cinnabar-type CdTe [P3121] (-3% biaxial strain in the (10-10) plane) was studied in DFT (PBE) (remark: doubtful), where its strain energy per atom equals 12.72 meV atom⁻¹.
Within PBE+D3(BJ), SbB5N6 [No. 155] (remark: doubtful) is found to have a near-Fermi-level density of states (DOS, window half-width ≈ 0.4 eV) of 0.361 states/eV per atom.
the Sc-Zr-Ga compound ScZrGa2 [No. 47] was studied in MACE-MPA-0 (machine-learned potential), where its lowest optical phonon frequency at Γ (imaginary shown as negative) equals 96.01 cm⁻¹.
Within DFT (PBE), the Ru-Ni-Cu compound RuNiCu2 [No. 8] (-2% equibiaxial strain in (100)) is found to have a near-Fermi-level density of states (DOS, window half-width ≈ 0.2 eV) of 1.211 states/eV per atom, an average band velocity magnitude at E_F of 2.107 10⁵ m/s, a spin polarization near E_F of -16.68 %, a maximum atom-resolved spin moment of 0.189 Bohr magnetons, a strain energy per atom of 12.16 meV atom⁻¹ and an average in-plane stress (tensile positive) of -8.132 GPa.
Within DFT (r2SCAN), a nanosheet of LaI2 (lanthanum diiodide) is found to have a vacuum work function of 3.88 eV.
Within DFT (PBE), NbP (niobium phosphide) [No. 225] is found to have a cell volume per atom of 16.3 Å3/atom.
the Th-Co-Ga compound ThCoGa4 [No. 63] (ε_[001] = -1.5%, uniaxial) was studied in DFT (r2SCAN) (remark: doubtful: the k-mesh, or the interpolation on it, may be too coarse), where its near-Fermi-level density of states (DOS, window half-width ≈ 0.4 eV) equals 0.383 states/eV per atom.
Within DFT (PBEsol), the Ca-Ga-Al compound CaGa2Al2 [No. 44] is found to have a cell volume per atom of 20.3 Å3/atom. Experiment gives CaGa2Al2 (I4/mmm) a volume of 20.16 Å³/atom (diffraction).
Within rSCAN, gallium aluminum phosphide (GaAlP2) [No. 156] (P = 8 GPa) is found to have a cell volume per atom of 18.8 Å3/atom.
Within MACE-MPA-0 (machine-learned potential), Mg3Ge2O7 [No. 36] is found to have a G_H of 91.38 GPa, a Hill-averaged Young's modulus of 231.6 GPa, a VRH Poisson's ratio of 0.267, a longitudinal wave velocity of the polycrystalline aggregate of 7.884 km s⁻¹, a S-wave velocity of the polycrystalline material of 4.442 km s⁻¹ and an elastic Debye temperature θ_D of 686.0 K.
L12 LaPd3 [Pm-3m] was studied in r²SCAN+rVV10, where its cell volume per atom equals 18.3 Å3/atom. In the lab, it shows a volume of 18.98 Å³/atom (diffraction).
MgZnO2 [P3m1] (+2% biaxial strain in the (0001) plane) was studied in GW (G0W0@PBE), where its calculated band-gap energy equals 3.51 eV. Experiment gives MgZnO2 (alloy, P63mc) a band gap of 4.5 eV (film).
Within HSE06@PBE, CdMgSTe [No. 160] (+1% equibiaxial strain in (10-10)) is found to have a calculated smallest direct gap of 1.327 eV.
Within r²SCAN+D3(BJ), SnZnO2 [P4mm] (at 2 GPa) is found to have a (V − V_0)/V_0 of -5.736 %.
Within MS2, SnReS2Se2 [No. 156] is found to have a net magnetic moment μ of 0.15 μ_B/atom.
indium gallium phosphide (InGaP2) [No. 8] was studied in GFN1-xTB (tight binding), where its cell volume per atom equals 24.0 Å3/atom.
Within SevenNet-0 (machine-learned potential), Ge3Sb2Se3Te3 [No. 12] is found to have a lowest optical phonon frequency at Γ (imaginary shown as negative) of -119.0 cm⁻¹.
Within PBE+U, lithium chromium oxide (Li6Cr2O7) [No. 14] is found to have a net magnetic moment μ of 0.00 μ_B/atom.
ScVSe2Te2 [No. 187] was studied in DFT (LDA), where its net magnetic moment μ equals 0.19 μ_B/atom.
the Ti-Ta-Al compound TiTaAl6 [No. 12] (+2% biaxial strain parallel to (001), zero out-of-plane strain) was studied in PET-OMat-S (machine-learned potential), where its strain energy per atom equals 10.72 meV atom⁻¹ and its average in-plane stress (tensile positive) equals 5.229 GPa.
Within DFT (PBE), magnesium palladium fluoride (MgPdF4) [No. 65] (lattice parameters set to MgNiF4 values) is found to have an average distance from each atom to its closest neighbor of 1.953 Å and a mean bond length between the Pd site and its 6 nearest neighbours of 2.109 Å.
HfTiS4 [P-3m1] was studied in revTPSS, where its calculated smallest direct gap equals 0.398 eV.
tetragonal perovskite lead titanate was studied in MACE-MPA-0 (machine-learned potential), where its heat of formation equals -2.48 eV/atom. As measured, it has a formation enthalpy of -1198.7 kJ/mol, or -2.4847 eV/atom (macedonite, 298.15 K).
the Pd-Mg compound Pd2Mg3 [No. 164] was studied in LDA (VWN), where its near-Fermi-level density of states (DOS, window half-width ≈ 0.2 eV) equals 0.376 states/eV per atom.
Within WC, hafnium tin oxide (HfSnO4) [No. 123] is found to have a cell volume per atom of 10.9 Å3/atom.
Within LAK, calcium titanium tantalum oxide (Ca2TiTaO6) [No. 123] is found to have a near-Fermi-level density of states (DOS, window half-width ≈ 0.2 eV) of 0.225 states/eV per atom.
Within PBE+U, Ca2V3O8 [C2/m] is found to have a heat of formation of -2.87 eV/atom.
CaSnBi2 [P4/mmm] was studied in DFT (LDA), where its calculated band-gap energy equals 0.00 eV.
Within DFT (r2SCAN), GeSi3O8 [No. 143] (P = 6 GPa) is found to have a CBM effective mass of 0.58 m_e.
Cd3Be3S5Se [No. 156] was studied in DFT (PBEsol), where its B_0 equals 69 GPa.
CsCdBr3 [Pm-3m] (on the lattice of CsPbBr3) was studied in DFT (PBEsol) (remark: doubtful: the gap is so narrow that the bands may be inverted), where its direction-averaged hole mass m_h (harmonic mean) equals 1.467 m_e.
LaTiSi2 [Pmn21] (+1% biaxial strain in the (001) plane, other dimensions held) was studied in DFT (PBE), where its calculated band-gap energy equals 0.00 eV.